crystal & symmetry & system & measured & theory & remark & result \\
\hline
willemite-II Si$_3$N$_4$ & - & - & Si3N4 (P63/m): volume 10.40 Å³/atom (295 K, diffraction) & PET-MAD-S 1.6+D3(BJ) (machine-learned potential) & - & volume 9.5 Å³/atom \\
Ta$_3$NbC$_4$ & C2/m & - & - & DFT (r2SCAN) & - & volume 11.2 Å³/atom \\
HfZrO4 & I41/a & +4.5% biaxial strain in the (001) plane & - & DFT (PBEsol) & doubtful & lowest optical phonon at the zone centre (negative if imaginary) -93.36 cm⁻¹ \\
AlB$_2$N$_3$ & Cmc2$_1$ & under an applied pressure of 8 GPa & - & DFT (r2SCAN) & - & electron effective mass 0.84 m_e \\
spinel ZnIn$_2$O$_4$ & - & - & - & DFT (PBEsol) & - & volume 12.6 Å³/atom \\
WMoO$_6$ & P4mm & - & - & PW91 & - & calculated band gap 0.16 eV \\
SnGeSe2 & R-3m & +1.2% uniaxial strain along [11-20] & - & DFT (PBEsol) & - & lowest optical phonon at the zone centre (negative if imaginary) -55.58 cm⁻¹ \\
half-Heusler ScNiSb & - & - & - & PET-OMat-S (machine-learned potential) & - & bulk modulus 104 GPa \\
BaZrAg$_2$Pb$_2$ & P-62m & under an applied pressure of 2 GPa & - & DFT (PBE) & - & lattice constant a 7.420 Å; lattice constant c 9.706 Å; density 9.244 g/cm³; mean distance to the nearest neighbour 2.983 Å; mean distance from the Ba site to its 16 nearest neighbours 3.687 Å \\
Ag3Cu3N2 & P-4m2 & -1.5% uniaxial strain along [110] & - & DFT (LDA) & - & hole mass (harmonic mean over directions) 0.249 m_e \\
Ge2ZrTiO6 & Pmm2 & - & - & DFT (PBE) & - & electron effective mass 0.44 m_e \\
SiC$_7$ & P-43m & - & - & revPBE & - & electron effective mass 0.41 m_e \\
Hf$_2$S$_3$O & P2$_1$ & biaxial ε$_∥$ = -2.4%, (100) plane & - & DFT (PBE) & - & energy relative to the unstrained cell 9.353 meV/atom; mean in-plane stress, positive in tension -3.230 GPa \\
Au$_2$PdSn$_2$Sb & P-4m2 & - & - & LAK & - & calculated band gap 0.00 eV \\
InBN$_2$ & R-3m & - & - & DFT (PBE) & - & electron effective mass 0.75 m_e \\
Rb2MnF6 & Fm-3m & - & a = 8.528 Å (powder, experimental value quoted from Hoppe and Hofmann), density 3.7 g/cm³ (cubic, K2PtCl6 type, flotation) & DFT (PBEsol) & - & lattice constant a 8.464 Å; density 3.724 g/cm³; mean distance to the nearest neighbour 2.085 Å \\
SnSi$_3$Ge$_4$ & Cm & Cm-ordered, unlike-pair fraction 38% & - & DFT (PBE) & - & volume 23.8 Å³/atom \\
TiGeSi & F222 & ε_[001] = -3%, uniaxial & - & DFT (PBE) & - & lattice constant a 4.984 Å; lattice constant b 8.496 Å; lattice constant c 8.439 Å; density 5.524 g/cm³; mean distance to the nearest neighbour 2.549 Å; shortest distance from Si to its first shell of neighbours 2.546 Å \\
Sn$_3$Se$_2$Te & Immm & - & - & DFT (PBE) & - & density 6.048 g/cm³; mean distance to the nearest neighbour 3.038 Å; lattice constant a 4.355 Å; lattice constant b 6.190 Å; lattice constant c 13.07 Å; mean distance from the Sn site to its 6 nearest neighbours 3.087 Å \\
In$_5$ScN$_6$ & P31m & - & - & r2SCAN+D3(BJ)-ATM & doubtful & static dielectric constant 12.1 \\
La$_2$NiSiS$_6$ & P4/mmm & under an applied pressure of 5 GPa & - & DFT (PBEsol) & - & change in volume -4.437 % \\
KFeZr$_2$O$_6$ & Amm2 & - & - & DFT (PBE) & not the ground state & magnetic moment 0.50 μB/atom \\
Ti$_2$PtNiGe$_2$ & P-4m2 & - & - & r2SCAN+rVV10 & - & calculated band gap 0.42 eV \\
In$_2$GaAlO$_6$ & Cm & biaxial ε$_∥$ = -1%, (001) plane & - & DFT (r2SCAN) & - & electron effective mass 0.25 m_e \\